- indium gallium aluminum nitride (InGaAl₂N₄) (P-42m): GGA-PBEsol (remark: without LO-TO splitting) highest-frequency Γ mode without LO–TO splitting 667 cm^-1
- scandium hydride (ScH₂) (Fm-3m), constrained to the LuH₂ lattice: PET-OMAD-S (machine-learned potential) (remark: without LO-TO splitting) highest-frequency Γ mode without LO–TO splitting 1034 cm^-1
- TaNi2 (I4/mmm): GGA-PBE (remark: without LO-TO splitting) highest-frequency Γ mode without LO–TO splitting 249 cm^-1
- W2IrPt (Pmm2): GGA-PBEsol (remark: without LO-TO splitting) highest-frequency Γ mode without LO–TO splitting 192 cm^-1
- titanium niobium molybdenum carbide (TiNbMoC₂) (R3m): PET-OMat-S (machine-learned potential) (remark: without LO-TO splitting) highest-frequency Γ mode without LO–TO splitting 625 cm^-1
- zinc-blende CdS: GGA-PBEsol (remark: without LO-TO splitting) highest-frequency Γ mode without LO–TO splitting 235 cm^-1; vs measured: CdS (F-43m): highest zone-centre phonon = 246 cm⁻¹ (film, 4.1 nm, 100 K, in situ resonant Raman)
- tantalum tungsten nitride (Ta₂WN₃) (P-6m2): PET-MAD-S 1.6 (machine-learned potential) (remark: without LO-TO splitting) highest-frequency Γ mode without LO–TO splitting 520 cm^-1
- Heusler ScPd₂Sn (Fm-3m): GGA-PBEsol (remark: without LO-TO splitting) highest-frequency Γ mode without LO–TO splitting 211 cm^-1
- lithium lead fluoride (LiPbF₃) (Pm-3m), constrained to the LiBaF₃ lattice: GGA-PBEsol (remark: without LO-TO splitting) highest-frequency Γ mode without LO–TO splitting 381 cm^-1
- SnGeSSe (R3m): PET-OMat-S (machine-learned potential) (remark: without LO-TO splitting) highest-frequency Γ mode without LO–TO splitting 223 cm^-1
- GaAl₂NP₂ (P3m1): PET-MAD-S 1.6 (machine-learned potential) (remark: without LO-TO splitting) highest-frequency Γ mode without LO–TO splitting 599 cm^-1
- wurtzite AgBr: GGA-PBEsol (remark: without LO-TO splitting) highest-frequency Γ mode without LO–TO splitting 147 cm^-1; vs measured: AgBr (Fm-3m): highest zone-centre phonon = 79 cm⁻¹ (290 K, far-infrared reflection)
- zinc-blende CdTe, under biaxial strain of +2% in the (001) plane: GGA-PBEsol (remark: without LO-TO splitting) highest-frequency Γ mode without LO–TO splitting 139 cm^-1; vs measured: unstrained CdTe (F-43m): highest zone-centre phonon = 141 cm⁻¹ (Raman scattering)
- B2 BePd (Pm-3m): LDA (remark: without LO-TO splitting) highest-frequency Γ mode without LO–TO splitting 387 cm^-1
- lithium barium arsenide (LiBaAs) (P6₃/mmc): GGA-PBEsol (remark: without LO-TO splitting) highest-frequency Γ mode without LO–TO splitting 345 cm^-1
- Al2PSb (P3m1): GGA-PBEsol (remark: without LO-TO splitting) highest-frequency Γ mode without LO–TO splitting 412 cm^-1
- cubic BaF2 (Fm-3m), at 6 GPa: GGA-PBEsol (remark: without LO-TO splitting) highest-frequency Γ mode without LO–TO splitting 278 cm^-1; vs measured: BaF2 (fluorite, Fm-3m) at ambient pressure: highest zone-centre phonon = 240.9 cm⁻¹ (single crystal, 300 K, Raman spectroscopy)
- calcite CaCO₃, at a pressure of 20 GPa: GGA-PBEsol (remark: without LO-TO splitting) highest-frequency Γ mode without LO–TO splitting 1531 cm^-1; vs measured: CaCO3 (calcite, R-3c): highest zone-centre phonon = 1440 cm⁻¹ (powder, film, micro-Raman)
- intermetallic NbMo₂ (I4/mmm): GGA-PBEsol (remark: without LO-TO splitting) highest-frequency Γ mode without LO–TO splitting 262 cm^-1
- rutile SnO2 (P42/mnm), +0.5% uniaxial strain along [001]: rigid-ion Morse (force field) (remark: without LO-TO splitting) highest-frequency Γ mode without LO–TO splitting 856 cm^-1; vs measured: unstrained SnO2 (rutile, P42/mnm): highest zone-centre phonon = 782 cm⁻¹ (single crystal, B2g)
- hafnium zirconium molybdenum nitride (HfZrMo₂N₄) (P4/mmm): MACE-MPA-0 (machine-learned potential) (remark: without LO-TO splitting) highest-frequency Γ mode without LO–TO splitting 504 cm^-1
- wurtzite SiC, at a pressure of 6 GPa: GGA-PBEsol (remark: without LO-TO splitting) highest-frequency Γ mode without LO–TO splitting 851 cm^-1; vs measured: SiC (3-layer polytype, F-43m) at ambient pressure: highest zone-centre phonon = 795 cm⁻¹ (Raman)
- HfZrCO (P3m1): GGA-PBEsol (remark: without LO-TO splitting) highest-frequency Γ mode without LO–TO splitting 638 cm^-1
- SrAl2Ga2 (P-3m1): PET-MAD-S 1.6 (machine-learned potential) (remark: without LO-TO splitting) highest-frequency Γ mode without LO–TO splitting 263 cm^-1
- HfTiSi4 (F222): r²SCAN (remark: without LO-TO splitting) highest-frequency Γ mode without LO–TO splitting 403 cm^-1
- Na2HgO2 (I4/mmm), at 7.5 GPa: GGA-PBEsol (remark: without LO-TO splitting) highest-frequency Γ mode without LO–TO splitting 657 cm^-1
- MgAgAs (F-43m): GGA-PBEsol (remark: without LO-TO splitting) highest-frequency Γ mode without LO–TO splitting 206 cm^-1
- tantalum titanium carbide (TaTiC) (P3m1): GGA-PBEsol (remark: without LO-TO splitting) highest-frequency Γ mode without LO–TO splitting 645 cm^-1
- potassium yttrium telluride (KYTe₂) (R-3m): GGA-PBEsol (remark: without LO-TO splitting) highest-frequency Γ mode without LO–TO splitting 184 cm^-1
- perovskite KMgF3 (Pm-3m): GGA-PBEsol (remark: without LO-TO splitting) highest-frequency Γ mode without LO–TO splitting 471 cm^-1; vs measured: highest zone-centre phonon = 498 cm⁻¹ (cubic perovskite, highest of three infrared-active f1u modes, infrared absorption)
- Si₂GeSn (Pmm2), under biaxial strain of +2.25% in the (001) plane, other dimensions fixed: GGA-PBEsol (remark: without LO-TO splitting) highest-frequency Γ mode without LO–TO splitting 416 cm^-1
- WTaGe2Si2 (P4mm): GGA-PBEsol (remark: without LO-TO splitting) highest-frequency Γ mode without LO–TO splitting 358 cm^-1